Calculated properties

| Compound | Symmetry | Functional | Remark | Result | experiment |
|---|---|---|---|---|---|
| trigonal V2MoSe4Te2 | P3m1 | r2SCAN+rVV10 | - | ΔE_f -0.64 eV per atom | - |
| tetragonal Ti3FeRh2 | P4/mmm | PET-OMat-S (machine-learned potential) | - | ΔE_f -0.63 eV per atom | - |
| LaScOTe2 | P4/nmm | TASK | - | median energy of optical transitions 4.523 eV | - |
| hexagonal FeS | P-6m2 | MS1 | not the ground state; doubtful | atomic volume 15.4 A^3/atom | FeS (P-62c): volume = 15.08 Å³/atom (294 K, diffraction) |